{"compound": "3R-WSe₂", "space_group": "R3m", "method": "HSE06 hybrid DFT", "electronic permittivity": 11.4, "refractive index": 3.37, "birefringence": 1.279, "reflectance below the gap": 0.294, "electronic polarisability [Å³ per formula unit]": 11.5, "experiment": "WSe2 (P63/mmc): refractive index 4.5 (at 589 nm, only one index listed); WSe2 (layered, uniaxial, P63/mmc): size of the birefringence 1.34 (at 1550 nm, optically negative, spectroscopic ellipsometry)"}